rev-vdW-DF2 gives Nb$_{3}$O$_{2}$Br$_{2}$F$_{9}$ (No. 2) a volume of 17.7 Å3/atom.
r²SCAN gives MnCo$_{2}$Ir (No. 119) a ΔH$_{f}$ of -0.06 eV per atom.
r²SCAN gives CoNiB (No. 127) a largest site-resolved magnetic moment of 1.41 Bohr magnetons, a net magnetization of 0.00 T, a magnitude of the spin polarisation of the Fermi-level density of states of 0.00 % and an E(lowest non-FM order) − E(FM) of -12 meV per magnetic atom.
HSE06 predicts that Ba$_{2}$MnSi$_{2}$O$_{7}$Cl (No. 100) has a volume of 15.1 Å3/atom. Measurements on it find a volume of 14.99 Å³/atom (300 K, diffraction).